crystal	symmetry	system	theory	result	measured
wurtzite InN	P63mc	+1.2% uniaxial strain along [11-20]	DFT-PBEsol	unit-cell parameter a 3.529 angstrom; unit-cell edge length c 5.687 angstrom; density ρ 6.918 g/cm³; average nearest-neighbor distance 2.155 angstrom; min. In–1NN distance 2.155 angstrom; first-shell In bond distance (max.) 2.163 angstrom	InN (hexagonal, P63mc): a = 3.548 Å (unstrained); unstrained InN (wurtzite, P63mc): density 6810 kg/m³, or 6.81 g/cm³ (300 K)
B3 AlAs	-	-	DFT-PBEsol	unit-cell parameter a 5.682 angstrom; density ρ 3.690 g/cm³; average nearest-neighbor distance 2.460 angstrom; average distance from Al to its 4 nearest neighbors 2.460 angstrom	a = 5.662 Å (sphalerite, 298 K), density 3.79 g/cm³ (298 K)
Heusler ZrCu2In	-	-	DFT-PBEsol	unit-cell parameter a 6.346 angstrom; density ρ 8.659 g/cm³; average nearest-neighbor distance 2.748 angstrom	a = 6.338 Å
KF	Fm-3m, cubic	-	DFT-PBEsol	unit-cell parameter a 5.309 angstrom; density ρ 2.578 g/cm³; average nearest-neighbor distance 2.655 angstrom; min. F–1NN distance 2.655 angstrom; first-shell F bond distance (max.) 2.655 angstrom	a = 5.34 Å (298 K), density 2.48 g/cm³ (carobbiite)
In2AlAs3	I-4m2	-	DFT-PBEsol	unit-cell parameter a 4.209 angstrom; unit-cell edge length c 17.81 angstrom; density ρ 5.065 g/cm³; average nearest-neighbor distance 2.552 angstrom	-
CaWO4	I41/a, tetragonal	-	DFT-PBEsol	unit-cell parameter a 5.234 angstrom; unit-cell edge length c 11.25 angstrom; density ρ 6.205 g/cm³; average nearest-neighbor distance 1.904 angstrom	a = 5.242, c = 11.372 Å (scheelite, 298 K, X-ray diffraction), density 6.06 g/cm³ (phosphor)
VMoC	I-4m2, tetragonal	-	DFT-PBEsol	unit-cell parameter a 4.155 angstrom; unit-cell edge length c 8.065 angstrom; density ρ 7.582 g/cm³; average nearest-neighbor distance 1.994 angstrom	-
CsCl-type CaTl	Pm-3m, cubic	-	DFT-PBEsol	unit-cell parameter a 3.823 angstrom; density ρ 7.263 g/cm³; average nearest-neighbor distance 3.311 angstrom	a = 3.858 Å (CsCl type (B2))
2H-SiC	P63mc, hexagonal	-	DFT-PBEsol	unit-cell parameter a 3.074 angstrom; unit-cell edge length c 5.045 angstrom; density ρ 3.225 g/cm³; average nearest-neighbor distance 1.882 angstrom; min. Si–1NN distance 1.882 angstrom; first-shell Si bond distance (max.) 1.896 angstrom	a = 3.082, c = 5.039 Å (α, hexagonal), density 3.2 g/cm³ (2H wurtzite, single crystal, X-ray density, X-ray diffraction)
AlB2-type HfB2	P6/mmm, hexagonal	pressurized to 7.5 GPa	DFT-PBEsol	unit-cell parameter a 3.102 angstrom; unit-cell edge length c 3.409 angstrom; density ρ 11.70 g/cm³; average nearest-neighbor distance 2.018 angstrom; min. Hf–1NN distance 2.472 angstrom; first-shell Hf bond distance (max.) 2.472 angstrom	HfB2 (ZrB2 type, hexagonal, P6/mmm) at ambient pressure: a = 3.141, c = 3.47 Å (X-ray diffraction); HfB2 (hexagonal, P6/mmm) at ambient pressure: density 11.19 g/cm³ (theoretical density)
zinc-blende GaSb	-	-	DFT-PBEsol	unit-cell parameter a 6.113 angstrom; density ρ 5.567 g/cm³; average nearest-neighbor distance 2.647 angstrom; average distance from Ga to its 4 nearest neighbors 2.647 angstrom	a = 6.09 Å (cubic, single crystal), density 5.6137 g/cm³ (single crystal, 298 K)
α-Mg3Sb2	-	-	DFT-r2SCAN	unit-cell parameter a 4.568 angstrom; unit-cell edge length c 7.241 angstrom; density ρ 4.016 g/cm³; average nearest-neighbor distance 2.879 angstrom; min. Sb–1NN distance 2.821 angstrom; first-shell Sb bond distance (max.) 3.113 angstrom	a = 4.54, c = 7.23 Å (trigonal), density 4 g/cm³ (hexagonal)